Computed values

- YAl2Si2 (space group P-3m1): r²SCAN D_calc 3.31 g/cc, decomposition energy (negative if stable) -14 meV atom⁻¹, E_coh 4.55 eV atom⁻¹, DOS at E_F 0.31 per eV per atom
- Pt2CuZn (110) surface (space group P4/mmm, #123): r²SCAN E_surf 1.84 J/m2
- HfO2: monoclinic HfO2 with 1 C and 1 F added, and 3 O removed, in charge state −1, structure 9dcaaa: PBEsol E_rel (start = 0) -0.84 eV
- CaNb2CN2 (space group P-3m1, #164): GGA-PBE cell volume per atom 11.9 Å³/atom
- GaSb, doped with 10^19.51 cm⁻³ Zn, grown at 400 °C with anion share 0.65 and 10^−1 bar of hydrogen, annealed at 400 °C: r2SCAN log₁₀(p/cm⁻³) 19.51, acceptor energy level 0.0106 eV, common logarithm of the solubility per cubic centimeter 20.61, solute supersaturation Δμ -0.548 eV
- beta-CuSCN (space group P6_3mc, #186): r2SCAN+rVV10 cell volume per atom 16.6 Å³/atom [measured: CuSCN (Pbca): volume 16.53 Å³/atom (diffraction)]
- La3Ni7B2 (space group R-3m, #166): r²SCAN formation energy per atom -0.36 eV atom⁻¹
- 2:1 CN:P mixed monolayer on the carbon face of cubic (3C) SiC(111) strained by −2.5%: HSE surface ionization potential 10.8 eV, electron affinity 8.72 eV
- Ba2ZnSb (space group Fm-3m, #225): r²SCAN cell volume per atom 36.0 Å³/atom
- CeAsH (space group P63/mmc), (10-10) surface: r2SCAN+rVV10 ionization energy 4.44 eV
- Rh4Ge5 (space group P-4c2, #116): r²SCAN net magnetization 0.00 μ_B/atom
- Sb in Cu at 290 °C and +1 GPa: GGA-PBEsol (remark: positive pressure is hydrostatic tension) binding energy between a solute atom and a vacancy 0.463 eV, activation energy for vacancy–solute exchange 0.452 eV
- CsRbGa2O4 (space group I-4): r²SCAN formation energy per atom -1.99 eV atom⁻¹
- FrSbO3 (space group R-3, #148): HSE06+D3 cell volume per atom 20.6 Å³/atom
- La2Rh5B4 (space group Fmmm, #69): r²SCAN cell volume per atom 14.3 Å³/atom [measured: volume 14.17 Å³/atom (diffraction)]
- BaSi7N10 (space group Pc, #7): r²SCAN formation energy per atom -1.34 eV atom⁻¹
- SnS (space group P2_13, #198), point defect H_i: the study of a defect (r2SCAN, against HSE06's band edges) ΔE_f of the defect at midgap under optimal growth conditions for its formation 1.47 eV
- Cu (100) twist boundary (Σ = 5) containing B solute: PBE work of separation per unit area 2.70 J/m2, energy of segregation -1.59 eV per solute, E_seg (weakest-bound solute) -1.59 eV, GB excess volume 0.426 Å
- BCl3, 200 °C: B3LYP-D3(BJ) saddle-point energy on oxide 0.34 eV, ΔE_rxn on oxide -0.72 eV
- Zn2GeO4 (space group I-42d, #122): r²SCAN average sound velocity v_m 3.06 km s⁻¹, maximum sound velocity over all directions 6.18 km s⁻¹, minimum sound velocity over all directions 1.99 km s⁻¹, polycrystalline acoustic impedance 30.4 MRayl, Cahill–Watson–Pohl κ_L,min at T = 300 K 1.03 W m⁻¹ K⁻¹
- RhCu6Au (space group Cmmm, #65): r²SCAN D_calc 11.23 g/cc, decomposition energy (negative if stable) 20 meV atom⁻¹, E_coh 4.03 eV atom⁻¹, DOS at E_F 0.39 per eV per atom
- NaCl-type CeP, no spin: r2SCAN+rVV10 D_calc 5.92 g/cc, E_coh 5.60 eV atom⁻¹, DOS at E_F 2.29 per eV per atom [measured: CeP (Fm-3m): density 5.506 g/cm³ (X-ray)]
- hexagonal LiCdBO3: r²SCAN D_calc 4.56 g/cc, decomposition energy (negative if stable) -19 meV atom⁻¹, E_coh 5.04 eV atom⁻¹ [measured: density 4.5 g/cm³ (hexagonal, single crystal)]
- LiMgFe4P4 (space group P-3m1, #164): r²SCAN site magnetic moment (max.) 2.80 μ_B, saturation magnetic polarisation J_s 0.00 T, absolute value of the spin polarization at E_F 0.0 %, energy advantage of parallel spin alignment over the best alternative arrangement -144 meV per magnetic atom
- NdMgSnSb (space group P4/nmm, #129): r²SCAN cell volume per atom 26.9 Å³/atom
- LuOsB4 (space group Cmmm, #65): r²SCAN D_calc 11.43 g/cc, decomposition energy (negative if stable) 7 meV atom⁻¹, E_coh 6.83 eV atom⁻¹, DOS at E_F 0.16 per eV per atom
- solid solution of 45 mol% AlAs in GaAs, Be-doped at a level of 10^19.5 cm⁻³, after growth at 900 °C with anion share 0.65: r2SCAN (remark: in holes, at the solubility limit) log₁₀ of the upper limit on doping in cm⁻³ 20.45
- PbFCl-type YOCl: r2SCAN+rVV10 cell volume per atom 16.7 Å³/atom [measured: volume 16.75 Å³/atom (diffraction)]
- 60 nm-grained copper with Σ5(310) coincidence site lattice boundaries and an addition of 0.22% yttrium: GGA-PBE activation energy for diffusion of matrix atoms in the solute-covered GB 0.986 eV, ΔE (segregation) -2.18 eV
- LiBaSrPt (space group F-43m, #216): r²SCAN formation energy per atom -0.36 eV atom⁻¹
- CsLuO2 (0001) surface (space group P6_3/mmc, #194): HSE06, with the vacuum from r2SCAN+rVV10 ionisation energy (IE) of the most stable crystal face calculated with HSE06 2.31 eV, HSE06 electron affinity -1.71 eV
- NaHf4P5 (0001) surface (space group P6_3/mmc, #194): r²SCAN work function Φ 1.81 eV